1. AgCl [R-3m, no. 166], Cd_Ag, 25% Cd doping, +2.4% biaxial strain in the (111) plane: PBEsol a 3.942 Å, length of lattice vector c 9.522 Å, ⟨d⟩ from the doped site to its 6 NNs 2.775 Å, ΔV/V (per-atom volumes) 5.349 %
2. C54 TiSi2 [Fddd, no. 70]: PBE a 4.802 Å, b 8.258 Å, length of lattice vector c 8.568 Å; vs measured: a = 4.8, b = 8.27, c = 8.55 Å (quoted from Rosenkranz and Frommeyer, on the paper's own axes)
3. As2S3, nanosheet: PBE (remark: doubtful) a 4.584 Å
4. AlB2-type YB2 [P6/mmm, no. 191]: r²SCAN a 3.300 Å, length of lattice vector c 3.863 Å; vs measured: a = 3.298, c = 3.843 Å (hexagonal)
5. ordered W0.75Mo0.25S2 [Pmm2, no. 25]: PBE+D3(BJ) a 3.153 Å, b 12.12 Å, length of lattice vector c 5.461 Å
6. purple plague (AuAl2) [Fm-3m]: r²SCAN a 6.006 Å, volumetric mass density 7.693 g cm⁻³, average nearest-neighbor distance ⟨dNN⟩ 2.601 Å, average distance d_avg from Al to the 4 nearest atoms 2.601 Å; vs measured: a = 5.996 Å (287 K, specimen composition Al1.95Au, X-ray diffraction), density = 7.71 g/cm³ (fcc, X-ray density from lattice constant)
7. 9R Li [R-3m]: PBEsol a 3.057 Å, length of lattice vector c 22.30 Å; vs measured: a = 3.101, c = 22.765 Å (9-layer polytype, polycrystal, 20 K, neutron powder diffraction by Berliner et al.)
8. ordered Ge0.75Si0.25 [Pmm2, no. 25], biaxially strained by -3% in the (100) plane ({110} in cubic notation): PBEsol a 3.858 Å, b 4.035 Å, length of lattice vector c 5.441 Å
9. InP [I-4m2], Pb substituting for In, under -0.5% of biaxial strain in the (001) plane, 1 in 16: PBE a 4.192 Å, length of lattice vector c 6.059 Å, ⟨d⟩ from the doped site to its 4 NNs 2.719 Å, ΔV/V (per-atom volumes) 1.214 %
10. Al [Fm-3m]: r²SCAN a 3.987 Å, volumetric mass density 2.827 g cm⁻³, average nearest-neighbor distance ⟨dNN⟩ 2.819 Å, average distance d_avg from Al to the 12 nearest atoms 2.819 Å; vs measured: a = 4.04 Å, density = 2.7 g/cm³ (cubic, 293 K)
11. PbCdS2 [P4/mmm, no. 123]: LDA a 3.969 Å, length of lattice vector c 5.592 Å, volumetric mass density 7.232 g cm⁻³, average nearest-neighbor distance ⟨dNN⟩ 2.796 Å, average distance d_avg from S to the 6 nearest atoms 2.803 Å
12. Sn2GeSi3N8 [Imm2], B substituting for Si (4-fold site), 1 in 6: PBE a 5.825 Å, b 6.040 Å, length of lattice vector c 8.327 Å, ⟨d⟩ from the doped site to its 4 NNs 1.872 Å, ΔV/V (per-atom volumes) 0.351 %